When a neutral missing Sn atom (site 2 of 2) in orthorhombic ordered Sn0.75Si0.25O2 (space group Immm) (36-atom cell) is calculated with PBEsol, the average outward breathing displacement of the defect's nearest neighbours is 0.058 Å and the max. displacement of host atoms is 0.183 Å.
We ran LDA on the (110) surface of Pd (space group Fm-3m) (8.4 Å film) and found that its mean density of states in a window of roughly ±0.2 eV centred on EF is 2.469 states/eV per atom.
When neutral Mo on the S site in hexagonal MoSSe (space group P-6m2) (24-atom cell) is calculated with PBE0@PBE, the theoretical largest gap near EF is 1.362 eV, the theoretical HOMO-LUMO energy gap ΔEHL is 1.362 eV, the net μ_spin per cell is 2 μ_B and the largest atomic spin magnetic moment is 1.675 μ_B. In the lab, MoSSe (Janus 1H monolayer, P3m1) shows an optical gap of 1.75 eV (monolayer, 77 K, photoluminescence).
When Zn4SnGeSi2N8 (space group P1) is calculated with PBE (remark: doubtful), the hole effective mass mh* harmonically averaged over directions is 1.032 m0.
We ran PBE on the (1 0 0) surface plane of orthorhombic In4GaP2As3 (space group Imm2) (6.4 Å film) and found that its average nearest-neighbor distance ⟨dNN⟩ is 2.573 Å, its slab thickness between the outermost nuclei is 4.885 Å and its smallest interatomic separation is 2.492 Å.
When a slab model of the (100) surface of tricopper silicide (about 7 Å thick, with Ag for the outermost Cu) is calculated with PBEsol, the E_vac − EF is 4.72 eV.
When an isolated sheet of monoclinic Mo2ReS3Se3 (space group Cm) (2 layers) is calculated with r2SCAN+D3(BJ) (remark: doubtful: the average over energy may be far from the value at the Fermi level itself, and can even change the other way), the mean density of states in a window of roughly ±0.2 eV centred on EF is 0.533 states/eV per atom.
When hexagonal MoRuN2 (space group P63/mmc) is calculated with PET-OMAD-S (machine-learned potential), the C44 is 74.58 GPa.
When the (1 0 0) surface plane of tetragonal ZrCuInBi (space group P4/nmm) (6.3 Å film) is calculated with PBE, the E_surf is 0.86 J m-2.
We ran HSE06 on orthorhombic In4AlGaP4As2 (space group C222) (remark: doubtful: it includes the strain energy of another functional's geometry) and found that its excess enthalpy over a mechanical mixture of I-4m2 In2GaP2As and I-4m2 In2AlP2As is 0.474 meV per atom.
We ran PBEsol on the (100) surface of SrCu2Ge2 (space group I4/mmm) (8.4 Å film) and found that its E_vac − EF is 3.98 eV.
When a Mn atom occupying a Ni lattice site in rhombohedral CoNiSi4 (space group R-3m) (1 in 4) is calculated with PBEsol, the ΔE_sub is 0.95 eV.
We ran PBE+D3(BJ) on a Nb atom occupying a Mo lattice site in hexagonal TiMoS2Te2 (space group P-6m2) (25% Nb) and found that its lattice parameter a is 3.402 Å, its c-axis length is 12.49 Å, its mean dopant-site bond length (CN = 6) is 2.756 Å and its relative change in volume per atom is 0.699 %.
When the (110) surface of MoGeSi (space group I4mm) (11.6 Å film) is calculated with PBEsol (remark: doubtful: it includes the strain energy of another functional's geometry), the E_surf is 2.19 J m-2.
We ran PBE on the (1 0 0) surface plane of orthorhombic IrNiSi2 (space group Pmn21) (7.0 Å film) and found that its E_vac − EF is 4.85 eV.
When Ta2W2CN3 (space group Fmm2) is calculated with PET-MAD-S 1.6 (machine-learned potential), the bulk modulus B0 is 283 GPa.